Calculated properties

BeZnGe2As4 [I-4], (100) surface, 11.0 Å film
functional: HSE
average nearest-neighbor distance ⟨dNN⟩: 2.339 angstrom
film thickness measured between the outermost atomic centers: 11.33 angstrom
minimum nearest-neighbour distance: 2.202 angstrom

Cu2Au8Mn [C2/m, no. 12]
functional: HISS
density of states N(E) averaged over approximately EF ± 0.4 eV: 0.226 states/eV per atom
spin polarization near EF: -2.21 %
largest local magnetic moment (spin contribution): 4.568 Bohr magnetons

Ni4AuAl3 [P4/mmm]
functional: HSE
density of states N(E) averaged over approximately EF ± 0.4 eV: 0.364 states/eV per atom

GaInYLa(110) [P4mm, no. 99], film thickness 5.2 Å
functional: HSE
calculated VBM–CBM gap: 0.00 eV

In5SbP2S3 [Pmm2, no. 25]
functional: GGA-PBEsol
energy of mixing ΔE_mix (reference states: In5Sb3S3 and In5P3S3, both in space group Pmm2): 12.74 meV atom⁻¹

CaRbF3 [P4/mbm, no. 127]
functional: LDA
cell volume per atom: 16.3 Å³/atom
measured: CaRbF3 (Pm-3m): volume 17.56 Å³/atom (diffraction)

Fe4MoHf [F-43m, no. 216], scandium atom occupying a hafnium lattice site, site fraction 1/4
functional: TM
remark: doubtful
net spin magnetic moment per cell: 28.73 Bohr magnetons

LaPt2SnP [P4/nmm]
functional: r²SCAN
cell volume per atom: 20.5 Å³/atom

ZrHf3CN2(11-20) [R3m, no. 160], film thickness 8.0 Å
functional: LDA
density of states N(E) averaged over approximately EF ± 0.2 eV: 0.571 states/eV per atom

Ga4In4P3As5 [Pm, no. 6], silicon atom occupying an arsenic lattice site (site 3 of 5), site fraction 1/10
functional: HSE
calculated widest band gap in the vicinity of the Fermi level: 0.736 eV
calculated occupied-unoccupied gap: 0.000 eV

RuLi4H6 [R-3c, no. 167], neutral hydrogen monovacancy, 44-atom host supercell
functional: GGA-PBEsol
calculated occupied-unoccupied gap: 0.527 eV

Ga4Cr2Sc(101) [I4/mmm, no. 139], film thickness 3.9 Å
functional: GGA-PBEsol
E_vac − EF: 4.60 eV

InCo2Nb2(101) [P4/mbm, no. 127], film thickness 8.4 Å
functional: HSE
remark: doubtful: it includes the strain energy of another functional's geometry
surface energy γ: 2.11 J/m²

beta-Y2Si2O7, palladium atom occupying an yttrium lattice site, site fraction 1/6
functional: evGW0@r2SCAN
calculated occupied-unoccupied gap: 3.435 eV

NiNbTa(100) [Fddd, no. 70], film thickness 6.3 Å
functional: HSE
density of states N(E) averaged over approximately EF ± 0.2 eV: 0.832 states/eV per atom

Mg2MnI6 [P-31m]
functional: GGA-PBEsol
remark: doubtful
harmonic mean of the directional hole effective masses: 0.874 m_0

Tl2ScLaSe4 [P2/m, no. 10], neutral lanthanum-on-thallium antisite (site 1 of 2), 32-atom simulation cell, with respect to the elemental phases
functional: r²SCAN
defect formation energy: -1.11 eV

Ca3SO5 [Imm2, no. 44]
functional: RPA@r2SCAN
remark: doubtful: the cell and its end members may not have kept one structure
energy of mixing ΔE_mix (reference states: CaO2 and CaS2, both in space group Immm): -14.97 meV atom⁻¹

MoWS2Te2 [R3m, no. 160], nitrogen atom occupying a sulfur lattice site (next to 3 Mo), site fraction 1/8
functional: mBEEF
remark: doubtful: it includes the strain energy of another functional's geometry
energy of substitution: 1.61 eV

Zn8Cu3Ca3 [C2/m, no. 12], gallium atom occupying a zinc lattice site (5-fold site), site fraction 1/16
functional: BEEF-vdW
density of states N(E) averaged over approximately EF ± 0.4 eV: 0.429 states/eV per atom

V12MnAl3 [Pmmm], neutral Al vacancy (site 2 of 2), 32-atom cell, from the pure elements
functional: GGA-PBEsol
defect formation energy: 3.80 eV

AuBa2P(11-20) [R-3m, no. 166], film thickness 18.5 Å
functional: HSE
average nearest-neighbor distance ⟨dNN⟩: 3.190 angstrom
film thickness measured between the outermost atomic centers: 16.26 angstrom
minimum nearest-neighbour distance: 3.028 angstrom

GaCuZr4(101) [P4/mcc, no. 124], film thickness 8.1 Å
functional: r²SCAN
average nearest-neighbor distance ⟨dNN⟩: 2.721 angstrom
film thickness measured between the outermost atomic centers: 6.720 angstrom
minimum nearest-neighbour distance: 2.531 angstrom

RaSb2O6(11-20) [P-31m, no. 162], film thickness 8.0 Å
functional: GGA-PBEsol
VBM depth below vacuum: 6.89 eV

Zn4MgS3Te2 [R3m, no. 160]
functional: HSE03
calculated VBM–CBM gap: 1.07 eV

HfZr3N2 [Amm2], (010) surface, 3.8 Å film
functional: r2SCAN+SOC
remark: doubtful: it includes the strain energy of another functional's geometry
surface energy γ: 2.19 J/m²

CoMo5Nb6(001) [Immm, no. 71], film thickness 20.2 Å
functional: r²SCAN
density of states N(E) averaged over approximately EF ± 0.2 eV: 0.755 states/eV per atom

Pb5Se4Te [Immm, no. 71]
functional: GGA-PBEsol
softest optical mode frequency at q = 0 (negative if unstable): 21.07 1/cm

Pd4La2As3Te [P-4m2, no. 115], bismuth atom occupying an arsenic lattice site (4-fold site), 8.33% Bi doping
functional: r²SCAN
density of states N(E) averaged over approximately EF ± 0.4 eV: 0.440 states/eV per atom

CuCoHf2Ge2(11-20) [P3m1, no. 156], film thickness 4.1 Å
functional: r²SCAN
calculated VBM–CBM gap: 0.00 eV

Co3Fe5B8 [Cm, no. 8], platinum atom occupying a cobalt lattice site (site 1 of 2), site fraction 1/6
functional: r²SCAN
remark: doubtful
cell parameter a: 10.96 angstrom
cell parameter along the b axis: 5.919 angstrom
cell parameter along the c axis: 4.016 angstrom
avg. dopant–NN distance (7 neighbors): 2.255 angstrom
change in average atomic volume: 3.460 %

Ga3In2NiY3(10-10) [P-62m, no. 189], film thickness 6.1 Å
functional: HISS
density of states N(E) averaged over approximately EF ± 0.2 eV: 0.603 states/eV per atom